{"formula": "monoclinic HfO2", "xc": "PET-OMat-S (machine-learned potential)", "average κ_L at 300 K [W/m-K]": 9.775, "Tr(κ_L)/3 at 300 K with zero isotopic mass variance [W/m-K]": 9.806, "measured": "thermal conductivity 1.14 W/(m K) (monoclinic)"}
{"formula": "Ca2CuO3", "sg": "Immm, No. 71", "xc": "r2SCAN", "remark": "without LO-TO splitting", "ω_max(Γ) [1/cm]": 659, "measured": "highest zone-centre phonon 670 cm⁻¹ (powder, FTIR transmission)"}
{"formula": "ordered Al0.6Ga0.4P0.2As0.8", "sg": "Imm2, No. 44", "case": "external pressure of 2 GPa", "xc": "PBEsol", "remark": "without LO-TO splitting", "ω_max(Γ) [1/cm]": 427}
{"formula": "ordered CaSe0.2S0.6Te0.2", "sg": "Cm, No. 8", "xc": "RS-DDH", "computed smallest direct gap [eV]": 3.764}
{"formula": "HfNb2Mn", "sg": "Immm, No. 71", "xc": "MACE-MPA-0 (machine-learned potential)", "atomic volume [Å³ per atom]": 17}
{"formula": "WFe3Si2", "sg": "P4/mmm, No. 123", "xc": "HSE06", "remark": "without LO-TO splitting", "ω_max(Γ) [1/cm]": 479}
{"formula": "CuAu-ordered In0.5Ga0.5P", "sg": "P-4m2, No. 115", "xc": "HSE06", "computed bandgap energy [eV]": 1.8, "measured": "In0.5Ga0.5P (alloy, F-43m): band gap 1.9 eV (295 K)"}
{"formula": "BaCaMg", "sg": "Imma", "xc": "LAK", "mean density of states in a window of roughly ±0.2 eV centred on E_F [states/eV per atom]": 1.073}
{"formula": "ordered Hf0.5Zr0.5O2", "sg": "I-4m2, No. 119", "xc": "r2SCAN", "remark": "doubtful: two programs disagree under PBEsol", "average κ_L at 300 K [W/m-K]": 15.65, "κ_L perpendicular to c at 300 K [W/m-K]": 19.45, "lattice contribution to the c-axis thermal conductivity at 300 K [W/m-K]": 8.047, "Tr(κ_L)/3 at 300 K with zero isotopic mass variance [W/m-K]": 15.77}
{"formula": "NiCu2Sn", "sg": "Amm2", "xc": "PET-OMat-S (machine-learned potential)", "min. optical phonon freq. at Γ (imag. as negative) [1/cm]": 81.46}
{"formula": "Ba2PdAgC", "sg": "P4/mmm, No. 123", "xc": "PBEsol", "compression modulus [GPa]": 53}
{"formula": "HfTiWN3", "sg": "I4mm, No. 107", "xc": "r2SCAN", "heat of formation [eV/atom]": -1.2}
{"formula": "BaCa2I6", "sg": "P-31m", "xc": "r2SCAN+D4", "orientationally averaged electronic relative permittivity ε_r,∞": 3.354, "n_∞ (orientational average)": 1.831, "birefringence (n_e − n_o)": -0.017}
{"formula": "La3Sb2Se", "sg": "P-3m1, No. 164", "xc": "TM", "mean density of states in a window of roughly ±0.2 eV centred on E_F [states/eV per atom]": 0.357}
{"formula": "NbIr2", "sg": "Cmcm, No. 63", "xc": "MACE-MPA-0 (machine-learned potential)", "atomic volume [Å³ per atom]": 16}
{"formula": "NbPt3", "sg": "Pm-3m, No. 221", "case": "(001)-plane biaxial strain: -0.5%", "xc": "CHGNet 0.3.0 (machine-learned potential)", "min. optical phonon freq. at Γ (imag. as negative) [1/cm]": 18.04}
{"formula": "ScZn2SbS5O", "sg": "P1", "xc": "PBEsol", "heat of formation [eV/atom]": -0.9}
{"formula": "ZrGa2", "sg": "P6/mmm, No. 191", "xc": "r2SCAN", "crystallographic density D_x [g/cm³]": 7.220, "average nearest-neighbor distance [angstrom]": 2.570, "a [angstrom]": 4.088, "unit cell dimension c [angstrom]": 3.666, "⟨d⟩ from the Ga site to its 3 NNs [angstrom]": 2.360}
{"formula": "Nb4Ir4Ga2BiSb", "sg": "I-4, No. 82", "xc": "HSEsol", "atomic volume [Å³ per atom]": 19}
{"formula": "Ir5Al4Ge", "sg": "P4/mmm, No. 123", "case": "+2% strain along [110], no Poisson relaxation", "xc": "HSE06", "computed bandgap energy [eV]": 0.0}
{"formula": "AgCu2Al", "sg": "I-4m2, No. 119", "xc": "r2SCAN", "a [angstrom]": 3.737, "unit cell dimension c [angstrom]": 7.792, "crystallographic density D_x [g/cm³]": 7.995, "average nearest-neighbor distance [angstrom]": 2.642}
{"formula": "VW4", "sg": "R-3m", "xc": "vdW-DF", "mean density of states in a window of roughly ±0.2 eV centred on E_F [states/eV per atom]": 0.436}
{"formula": "ZrNbV4", "sg": "F-43m, No. 216", "case": "ε_[111] = -1%, uniaxial", "xc": "PET-OMAD-S (machine-learned potential)", "min. optical phonon freq. at Γ (imag. as negative) [1/cm]": 135.3}
{"formula": "NbCu2Pt", "sg": "P4/mmm, No. 123", "case": "lattice fixed to that of NbRu2Pt", "xc": "r2SCAN", "basal-plane ρλ [10⁻¹⁶ Ω m²]": 6.255, "out-of-plane (c-axis) ρλ product [10⁻¹⁶ Ω m²]": 9.258}
{"formula": "β-Sn", "sg": "I41/amd, No. 141", "xc": "PBEsol", "remark": "without LO-TO splitting", "ω_max(Γ) [1/cm]": 132, "measured": "highest zone-centre phonon 126.6 cm⁻¹ (β-Sn, Γ5 mode, zero-pressure value of fit to pressure data, Raman spectroscopy)"}
{"formula": "MgZnCdSe2Te", "sg": "Cm", "xc": "HSE06", "atomic volume [Å³ per atom]": 28}
{"formula": "HfMnPt2", "sg": "I4/mmm, No. 139", "xc": "HSE06", "heat of formation [eV/atom]": -1.0}
{"formula": "ordered KNa0.25Li0.75S0.5Se0.5", "sg": "Fmm2, No. 42", "xc": "PBEsol", "remark": "doubtful", "hole effective mass (harmonic mean over directions) [mₑ]": 1.153}
{"formula": "Ba2ZnF6", "sg": "P-3m1, No. 164", "case": "ε_[0001] = -0.75%, uniaxial", "xc": "LDA", "computed smallest direct gap [eV]": 6.355}
{"formula": "CuIn2AsSe2", "sg": "I-4m2, No. 119", "case": "(001)-plane biaxial strain: -3%", "xc": "r2SCAN", "strain energy per atom [meV/atom]": 10.71, "⟨σ_∥⟩ (tension positive) [GPa]": -2.280}
{"formula": "Zn6Se5O", "sg": "P31m", "xc": "DD-RSH-CAM", "computed bandgap energy [eV]": 2.2}
{"formula": "InGa3Al2Sb6", "sg": "Cm, No. 8", "xc": "HSE06", "remark": "doubtful: it includes the strain energy of another functional's geometry", "formation energy referenced to the Cm phases of Ga2AlSb3 and In2AlSb3 [meV/atom]": 6.154}